First-principles data

[HSE06] trigonal AcLi2NaP2 (P-3m1), -1.6% [0001] uniaxial strain: calculated smallest direct gap = 1.881 eV, median energy of the optical transitions = 4.865 eV, energy relative to the unstrained cell = 1.531 meV/atom, uniaxial stress, positive in tension = -1.562 GPa
[HSE06] Zn2TiO4 (I4/mmm): calculated smallest direct gap = 2.402 eV [experiment: Zn2TiO4 (cubic inverse spinel, Fd-3m): optical gap 3.56 eV (direct Tauc plot, phase assigned within multiphase powder, diffuse reflectance Tauc plot)]
[HSE06] tetragonal ZrHf2SiSe8 (P-42m): calculated smallest direct gap = 0.999 eV, median energy of the optical transitions = 4.412 eV
[TASK] monoclinic C32H22O2 (P21/c): calculated smallest direct gap = 2.063 eV
[RS-DDH] rhombohedral TaAuBr6 (R-3), under an applied pressure of 8 GPa: calculated smallest direct gap = 1.332 eV
[LDA] CsTl2NbS4 (I-42m): calculated smallest direct gap = 2.514 eV
[HSE06] orthorhombic Ga2CaSe2Te2 (Cccm), +2.4% isotropic strain within the (001) plane: calculated smallest direct gap = 1.863 eV, hole mass (harmonic mean over directions) = 0.555 m_e, energy relative to the unstrained cell = 7.886 meV/atom, mean in-plane stress, positive in tension = 1.756 GPa
[M06-SX] tetragonal aluminum telluride (I41md): calculated smallest direct gap = 2.724 eV, median energy of the optical transitions = 5.396 eV [experiment: Al2Te3 (hexagonal, P63mc): band gap 2.2 eV]
[PBEsol+D3(BJ)] tetragonal Sr2SeTe (P4/nmm): calculated smallest direct gap = 1.342 eV
[HSE06+D3(BJ)] monoclinic CH3Br (P21/c): calculated smallest direct gap = 5.726 eV
[r2SCAN+rVV10] tetragonal Ag2Cs3I (P4/mmm), -1.5% [100] uniaxial strain: calculated smallest direct gap = 1.236 eV
[CAM-B3LYP] monoclinic Mg4Cd3SSe6 (Cm): calculated smallest direct gap = 5.339 eV
[HISS] LiAgGa2Se4 (I-4): calculated smallest direct gap = 2.829 eV, hole mass (harmonic mean over directions) = 0.504 m_e, shear modulus (Hill average) = 21.14 GPa, Young's modulus (Hill average) = 55.50 GPa, elastic constant C11 = 68.99 GPa, elastic constant C12 = 36.64 GPa [experiment: Li0.5Ag0.5GaSe2 (alloy, I-42d): band gap 2.2 eV]
[SCAN] trigonal ZnMgSrF6 (P312), +1% isotropic strain within the (0001) plane: calculated smallest direct gap = 6.015 eV
[HSE06] triclinic Ga3In3NP4As (P1), -0.75% isotropic strain within the (010) plane: calculated smallest direct gap = 1.088 eV, energy relative to the unstrained cell = 1.210 meV/atom, mean in-plane stress, positive in tension = -1.215 GPa
[HSE06] tetragonal AuCuK2I6 (I4/mmm): calculated smallest direct gap = 1.398 eV